Calculated properties

PBE run on ordered SnS₀.₂₅Se₁.₇₅, two-dimensional (2D) nanosheet (remark: doubtful) finished: ionization potential = 6.09 eV
PBE run on antiperovskite Ca3PbO (Pm-3m) (remark: doubtful) finished: shear modulus (VRH average) = 42.05 GPa, Hill-averaged Young's modulus = 99.22 GPa, elastic tensor component C11 = 96.23 GPa, elastic tensor component C12 = 29.32 GPa, elastic tensor component C44 = 49.00 GPa, ν (Hill average) = 0.180
HSE06 run on tetragonal SnPb₂Se₂Te (I4/mmm), (110) facet, 12.2 Å film (remark: doubtful: the step to a band edge, which was taken from another method's bands, may not hold here) finished: calculated energy band gap = 0.56 eV
PET-MAD-S 1.6 (machine-learned potential) run on tetragonal ordered In₀.₂₅Ga₀.₂₅Al₀.₅N (P4̄2m), neutral indium-on-aluminum antisite (In(Al)), 32-atom cell, from the pure elements finished: defect formation enthalpy ΔHf = 3.27 eV
r2SCAN+D3(BJ) run on monoclinic InSe (C2/m) finished: V/N = 26.9 Å³ per atom
r2SCAN run on orthorhombic TiSe (Pnma) finished: V/N = 17.5 Å³ per atom; vs measured: volume = 17.56 Å³/atom (diffraction)
r2SCAN run on lonsdaleite Ge, substitutional silicon impurity (Si(Ge)), 1 in 36 (remark: doubtful: it includes the strain energy of another functional's geometry) finished: substitution energy E_sub = 0.07 eV
PBE run on C40 TaSi₂ (P6₄22), (0001) facet, 8.7 Å film (remark: doubtful: it includes the strain energy of another functional's geometry) finished: surface formation energy = 2.39 J/m^2
WC run on VO₂(R), (001) facet, 5.6 Å film finished: magnetic moment = 0.33 Bohr magnetons per atom
PBE run on rhombohedral GeSiCSn (R3m) finished: average DOS within approximately ±0.4 eV of the Fermi level = 0.059 states/eV per atom
PBE run on MgZnO2 (Ama2), (100) surface, 14.8 Å film finished: calculated lowest direct bandgap = 1.794 eV; vs measured: MgZnO2 (alloy, P63mc): band gap = 4.5 eV (film)
PBEsol run on rock-salt InP (Fm-3m), (110) surface, 5.9 Å film finished: electron work function = 4.72 eV; vs measured: InP (F-43m): work function = 4.65 eV ((110) face)
HSE06 run on rhombohedral BiSnSbTe₄ (R3m), two-dimensional (2D) nanosheet, 1 layer finished: calculated energy band gap = 0.91 eV
PBE0@PBE run on rock salt RbCl, (001) facet, 16.3 Å film finished: calculated energy band gap = 6.83 eV; vs measured: bulk RbCl (Fm-3m): band gap = 8.3 eV
r2SCAN run on orthorhombic CdAs (Pbca), (001) facet, 12.3 Å film finished: calculated lowest direct bandgap = 0.749 eV
WC run on CrSiTeS₂, two-dimensional (2D) nanosheet (remark: not the ground state) finished: ionization potential = 5.54 eV